Simulation summary

compound; symmetry; functional; bulk modulus [GPa]; experimental value
Sc3InSi4O14; C2; SevenNet-l3i5 (machine-learned potential); 157; -
SnPtS2Se2; Pm; PET-OMat-S+D3(BJ) (machine-learned potential); 52; -
Si8GeC5Sn2; Cm, #8; MACE-MPA-0 (machine-learned potential); 87; -
Nb4Hf2C5; C2, #5; PET-OMat-S (machine-learned potential); 222; -
cubic SnO2; Pa-3, #205; DFT (LDA); 214; bulk modulus = 252 GPa (powder, multi-anvil X-ray diffraction)
Pb6S5Se; C2/m, #12; DFT-PBEsol; 59; -
Lu2Pt2BiSb; R3m; PET-OMAD-S (machine-learned potential); 100; -
ordered Hg0.6Zn0.4Se0.2Te0.8; Cm, #8; DFT-PBE; 39; -